Simulation summary

When Ga7AlP2As6 [R3] (+2.4% equibiaxial strain in (0001)) is calculated with r2SCAN+D3(BJ), the atomic volume is 21 Å^3/atom. When In8P3As5 [Amm2] (Amm2 order with 42% unlike pairs) is calculated with GFN1-xTB (tight binding), the atomic volume is 27 Å^3/atom. When Hg2NCl [R3m] (under an applied pressure of 2 GPa) is calculated with DFT-PBEsol, the atomic volume is 21 Å^3/atom. When PbCdTe2 [I4/mcm] is calculated with DFT-r2SCAN, the atomic volume is 31 Å^3/atom. When PbFe2ZrO6 [R3] (-1% uniaxial strain along [0001]) is calculated with SevenNet-0 (machine-learned potential), the atomic volume is 12 Å^3/atom. When rock-salt GeC [Fm-3m] is calculated with r2SCAN+rVV10, the atomic volume is 10 Å^3/atom. When Sc3TiN4 [Pm-3m] (under uniaxial strain of +3% in the [111] direction) is calculated with DFT-r2SCAN, the atomic volume is 11 Å^3/atom. Measurements on Th (Fm-3m) find a volume of 32.86 Å³/atom (diffraction). We ran DFT (LDA) on Th [Fm-3m] (started as I4/mmm) and found that its atomic volume is 30 Å^3/atom. When Ti2NbVSi8 [C222] is calculated with rev-vdW-DF2, the atomic volume is 14 Å^3/atom. When Ca2TiTeO6 [C2/m] is calculated with DFT-PBE, the atomic volume is 13 Å^3/atom. When LaYO3 [P3m1] (+1.5% uniaxial strain along [0001]) is calculated with PET-OMAD-S+D3(BJ) (machine-learned potential), the atomic volume is 15 Å^3/atom. We ran DFT-PBEsol on Cs2AuInBr6 [Fm-3m] (under an applied pressure of 1.5 GPa) and found that its atomic volume is 31 Å^3/atom.